Computed values

L12 MnPd3 (space group Pm-3m), (111) surface, 8.9 Å film; HISS; theoretical E_gap: 0.0 eV
La3TiBi5 (space group P63/mcm), Ca substituting for La, 1 in 12; r2SCAN+SOC (remark: doubtful: it includes the strain energy of another functional's geometry); substitutional energy: 0.7 eV
SrMgPdAg (space group R3m); r²SCAN; average volume per atom: 25 Å³ per atom
Cu₂GeSSe₂ (space group Cm, No. 8), N substitutional on S, 1 in every 6 substituted; HSE; substitutional energy: 2.1 eV
Bi₃InO₆ (space group R3̄, No. 148), S substitutional on O (4-fold site), 1 in every 24 substituted; HSE (remark: doubtful: the cell isn't fully relaxed); theoretical largest gap near E_F: 3.137 eV; theoretical E_LUMO − E_HOMO: 3.137 eV
In₅As₃S₃ (space group Pm, No. 6), Cd substitutional on In (next to 4 As), 1 in every 15 substituted; HSE; substitutional energy: 1.2 eV
Cd2HgSe2Te (space group Cm), P substituting for Se (next to 2 Cd and 2 Hg), 1 in 12; vdW-DF2 (remark: doubtful: it includes the strain energy of another functional's geometry); substitutional energy: 1.5 eV
ordered In₀.₄Ga₀.₄Al₀.₂N(100) slab (space group C2, No. 5), 14.8-Å-thick slab; GGA-PBEsol (remark: doubtful: the gap is so narrow that the bands may be crossed or inverted); theoretical smallest valence-to-conduction band gap at the same k-point: 0.129 eV
In₄NP₂As (space group Pmm2, No. 25); MGGAC; mean density of states in a window of roughly ±0.4 eV centred on E_F: 0.031 states/eV per atom
TaTe2 (space group P-6m2), sheet, 4 layers; DFT-LDA (remark: doubtful); energy of cleavage: 0.5 J m⁻²
LaPrSc₂Pt₄Ge₄ (space group C2/m, No. 12); GGA-PBEsol; magnetic moment: 0.2 μ_B/atom
ordered MgSe₀.₅Te₀.₅ (space group P4/mmm, No. 123); DFT-LDA (remark: doubtful: it includes the strain energy of another functional's geometry); formation enthalpy: -1.0 eV atom⁻¹
Ca3PdNi (space group P21/m), (010) surface, 4.2 Å film; optB88-vdW; surface energy per unit area: 0.9 J m⁻²
CrPO₄F (space group C2/c, No. 15), N substitutional on O (site 1 of 2), 1 in every 16 substituted; GGA-PBEsol; mean density of states in a window of roughly ±0.4 eV centred on E_F: 0.333 states/eV per atom; electron spin polarization in an energy window around E_F: 99.99 %; net spin magnetic moment per cell: 7 μ_B; maximum spin magnetic moment on a single atom: 1.832 μ_B
ScCo2Sn (space group P4/mmm); AM05; mean density of states in a window of roughly ±0.4 eV centred on E_F: 0.645 states/eV per atom; electron spin polarization in an energy window around E_F: 4.02 %; maximum spin magnetic moment on a single atom: 0.538 μ_B [experiment: ScCo2Sn (Fm-3m): ordered moment = 0.55 μB (for Co, magnetization at 5 K)]
ordered CaAgTeI₀.₅Cl₀.₅ (space group C2/m, No. 12); SevenNet-l3i5+D3(BJ) (machine-learned potential); average volume per atom: 29 Å³ per atom
B5P2AsSb2 (space group P1); GGA-PBEsol; orientationally averaged effective hole mass (harmonic average): 0.332 m₀; Voigt–Reuss–Hill shear modulus: 120.0 GPa; E_VRH: 277.8 GPa; Voigt-Reuss-Hill Poisson ratio ν_VRH: 0.157; empirical-model Hv: 18.12 GPa; polycrystalline longitudinal sound velocity: 7.615 km/s
Sc₂NiAg (space group P4/mmm, No. 123), neutral Ag antisite on the Sc site, 32-atom host supercell; GGA-PBEsol; mean density of states in a window of roughly ±0.4 eV centred on E_F: 0.730 states/eV per atom
laurionite-type BaHOI, Cs substitutional on Ba, with 12.5% cesium; HSE; theoretical largest gap near E_F: 4.834 eV; theoretical E_LUMO − E_HOMO: 0.000 eV
FeSi₂ (space group P4/mmm, No. 123), Re substitutional on Fe, 1 in every 8 substituted; r²SCAN; substitutional energy: 0.5 eV
Sc₆Al₂CO (space group Fm3̄m, No. 225), Si substitutional on Al, 1 in every 8 substituted; GGA-PBEsol; substitutional energy: -0.4 eV
ordered Sr₀.₇₅Ca₀.₂₅Al₂ (space group Cm, No. 8), neutral Sr-site vacancy (next to 12 Al, 3 Ca and 1 Sr), 36-atom host supercell; r2SCAN+SOC; mean density of states in a window of roughly ±0.4 eV centred on E_F: 0.469 states/eV per atom
Rh4InSe8 (space group F-43m), (001) surface, 10.5 Å film; HSE; theoretical E_gap: 0.0 eV
InGaS2 (space group C2/c); PET-OMAD-S (machine-learned potential); Voigt–Reuss–Hill shear modulus: 10.35 GPa; E_VRH: 27.03 GPa; Voigt-Reuss-Hill Poisson ratio ν_VRH: 0.306; polycrystalline longitudinal sound velocity: 2.884 km/s; transverse wave speed c_T in a polycrystalline solid: 1.525 km/s; Debye temperature (elastic): 177.9 K
NbTeI3 (space group P2/c), sheet, 2 layers; r2SCAN+D3(BJ); IP: 5.3 eV
LaIrGe (space group P6₃/mmc, No. 194); r²SCAN; mean density of states in a window of roughly ±0.4 eV centred on E_F: 0.759 states/eV per atom
NbCr₂S₆ (space group C2/m, No. 12); rev-vdW-DF2; magnetic moment: 0.5 μ_B/atom
Ba2SrCu3As3 (space group R32); HSE; Voigt–Reuss–Hill shear modulus: 37.57 GPa; E_VRH: 91.93 GPa; maximum phonon frequency at Γ (simulation cell): 207.9 cm-1; mixing enthalpy with respect to P6̄m2 SrCuAs and P6̄m2 BaCuAs: 8.131 meV atom⁻¹; Voigt-Reuss-Hill Poisson ratio ν_VRH: 0.224; polycrystalline longitudinal sound velocity: 4.241 km/s
Mo₂Ir₅Pt (space group Amm2, No. 38), neutral Pt antisite on the Ir site (site 3 of 3), 32-atom host supercell; HSE; mean density of states in a window of roughly ±0.4 eV centred on E_F: 0.567 states/eV per atom
Nb₃MnS₆ (space group P6₃22, No. 182), Cr substitutional on Mn, 1 in every 4 substituted; GGA-PBEsol; substitutional energy: -0.4 eV
AuHf(001) slab (space group P4/nmm, No. 129), 6.3-Å-thick slab; r²SCAN; WF: 4.3 eV
K₂MnHgCl₆(110) slab (space group P1̄, No. 2), 3.6-Å-thick slab; HISS (remark: not the ground state; doubtful: it includes the strain energy of another functional's geometry); surface energy per unit area: 0.1 J m⁻²